Computed values

Within r2SCAN meta-GGA, trigonal Li2Pd3Ge (space group P-3m1, no. 164) is found to have a volume of 13 Å^3/atom.
tetragonal LaFeIn5 (space group P4/mmm, no. 123) was studied in r2SCAN meta-GGA, where its volume equals 24 Å^3/atom.
orthorhombic Sr3Rh8B6 (space group Fmmm, no. 69) was studied in r2SCAN meta-GGA, where its volume equals 14 Å^3/atom. In the lab, Sr3Rh8B6 (Fmmm) shows a volume of 13.92 Å³/atom (diffraction).
Within r2SCAN+U, tetragonal Ba3Fe2O7 (space group I4/mmm, no. 139) is found to have a volume of 14 Å^3/atom.
C20H14F2N2 (space group P21/c) was studied in r2SCAN+rVV10, where its volume equals 10 Å^3/atom.
Within r2SCAN meta-GGA, hexagonal YMgZn4 (space group P6/mmm, no. 191) is found to have a volume of 18 Å^3/atom.
monoclinic CaCuMnSe3 (space group P21/m, no. 11) was studied in r2SCAN meta-GGA, where its volume equals 21 Å^3/atom.
Mg6AgAu3 (space group P21/m) was studied in r2SCAN meta-GGA, where its volume equals 18 Å^3/atom.